First-principles data

cobalt manganese fluoride CoMnF6 [R-3, No. 148] by r2SCAN+U fit to orders, mean field -> mean-field estimate of the Curie point from Jij fitted to spin-configuration energies 31 K
ilmenite-type silver bismuthate by DFT (PBE) -> cell volume per atom 15.3 Å³/atom; vs experimental value: volume = 14.81 Å³/atom (diffraction)
sodium trifluoroberyllate [P212121, No. 19] by r2SCAN+rVV10 -> magnetic moment per atom 0.00 μB per atom
K1 Na3 O4 Si1 [P-1, No. 2] by r2SCAN meta-GGA -> cell volume per atom 13.2 Å³/atom
PbSb2O6-type calcium metaantimonate by HSE06 hybrid DFT -> E_form -1.91 eV/atom
lithium iron nitride Li2FeN [P6/mmm, No. 191] by DFT (PBE) -> theoretical band-gap energy 0.00 eV
aluminum vanadate [P-1, No. 2], temperature: 800 by PET-MAD corrected by r2SCAN, by classical dynamics -> mean linear thermal expansivity α in the range 300–800 K 6.7 ppm/K
inverse Heusler Fe2CoAl by r2SCAN meta-GGA -> cell volume per atom 11.7 Å³/atom
wurtzite copper(I) iodide by r2SCAN+D3 -> theoretical band-gap energy 1.78 eV; vs experimental value: CuI (sphalerite, F-43m): band gap = 2.95 eV (298 K, direct)
PbSnMo2S6 [P2] by HSE06 hybrid DFT -> theoretical band-gap energy 0.45 eV
CuGa5Te8 [P-42m] by HSE06 hybrid DFT -> theoretical minimum vertical gap between the valence and conduction bands 1.00 eV
lithium nickel molybdenum chloride LiNiMoCl6 [P2221, No. 17] by r2SCAN+U+rVV10 -> magnetic moment per atom 0.00 μB per atom